AuBa3, film, in (11-20) orientation,, slab thickness of about 14 Å
functional: HSE06
calculated E_gap: 0.00 eV

CoTeI (P21/m)
functional: PBEsol+DMFT
calculated E_gap: 0.40 eV

ZrCaO3, film, in (010) orientation,, thickness: approx. 10 Å, indexing: ordered cell, substitution: Sr for outermost Ca
functional: r2SCAN
calculated E_gap: 1.65 eV

GaRh2Mn (Fm-3m), (110) surface plane, 8.4 Å thick film
functional: LDA
calculated E_gap: 0.00 eV

NiGe4 (P4/nbm), (101) surface plane, 3.8 Å thick film
functional: vdW-DF-C09
calculated E_gap: 0.00 eV

HfSn2S3Se3 (R3)
functional: r²SCAN+D3(BJ)
calculated E_gap: 0.72 eV

In2Al3As4Sb (Imm2)
functional: WC
calculated E_gap: 0.59 eV

BaZnO2 (Pna21)
functional: HSE06
calculated E_gap: 3.82 eV

BiPd8Sr4Sb3 (Fmm2)
functional: HSE06
calculated E_gap: 0.00 eV

Ni3Au3Co (Imm2)
functional: HISS
calculated E_gap: 0.00 eV

AuBa2O2I (R-3m)
functional: sX-LDA
calculated E_gap: 3.49 eV

CuPt2W (P4/mmm), (110) surface plane, 3.9 Å thick film
functional: PBEsol
calculated E_gap: 0.00 eV

Cu4Ru2La3 (C2/m), (001) surface plane, 8.0 Å thick film
functional: r²SCAN+SOC
calculated E_gap: 0.00 eV

V2WNbS5Te3 (Pm)
functional: rev-vdW-DF2
calculated E_gap: 0.00 eV

InMg2Ba6 (Fmmm), (100) surface plane, 6.1 Å thick film
functional: BLYP
calculated E_gap: 0.00 eV

LaCeInGe2 (Cmmm)
functional: HSE06
calculated E_gap: 0.00 eV

SnZnGeO5 (C2/c)
functional: HSE06
calculated E_gap: 3.76 eV

Co2Ru10Mo3Ta (I4/mmm)
functional: PBEsol
calculated E_gap: 0.00 eV

SrMgAg5 (I-4m2), (100) surface, 10.8 Å film
functional: r²SCAN+SOC
calculated E_gap: 0.00 eV

CdK2GeSe4 (I-4), (100) surface plane, 3.8 Å thick film
functional: HISS
calculated E_gap: 2.77 eV

PbAlCa4Ba2 (P-1)
functional: HSE06
calculated E_gap: 0.00 eV

GaPd2RhSc4 (R-3m)
functional: r²SCAN+SOC
calculated E_gap: 0.00 eV

CoMoGe (Pnma), (001) surface plane, 6.9 Å thick film
functional: HSE06
calculated E_gap: 0.00 eV

trigonal Te (P3121), (0001) surface plane, 15.9 Å thick film
functional: HSEsol
calculated E_gap: 0.00 eV
observed: bulk Te (P3121): band gap 0.33 eV

Pt4YGe, film, in (001) orientation,, approximately 14 Å thick, indexed in the unit cell of the ordered structure
functional: WC
calculated E_gap: 0.00 eV

AlAu8 (C2/m), (100) surface plane, 17.6 Å thick film
functional: vdW-DF3-opt2
calculated E_gap: 0.00 eV

AlIn2NAs2 (I-4m2), (100) surface plane, 4.0 Å thick film
functional: HSEsol
calculated E_gap: 1.19 eV

ZrHfN (P2/m)
functional: HSE06
calculated E_gap: 0.00 eV

W2ZrO8 (C2/c)
functional: B3PW91
calculated E_gap: 4.80 eV
observed: W2ZrO8 (P213): optical gap 4.0 eV (at an unstated temperature)

WTa4C5, film, in (100) orientation,, approx. thickness: 14 Å, orientation: {211} (parent cubic basis), substitution: V for outermost Ta
functional: PBEsol
calculated E_gap: 0.00 eV

Ag4Zn2Ga5 (C2/m), (001) surface, 12.6 Å film
functional: r2SCAN
calculated E_gap: 0.00 eV

Ir4In2EuGe4 (I-42m), (100) surface plane, 10.4 Å thick film
functional: r2SCAN
calculated E_gap: 0.00 eV
observed: bulk Ir4In2EuGe4 (I-42m): band gap 0.26 eV (optical)